DFT results

| compound | space group | functional | volume [Å³/atom] | measured |
|---|---|---|---|---|
| tetragonal Li3Pd2H4 | #139 | r2SCAN | 8.8 | - |
| fcc aluminum | - | r2SCAN | 15.8 | volume = 16.41 Å³/atom (diffraction) |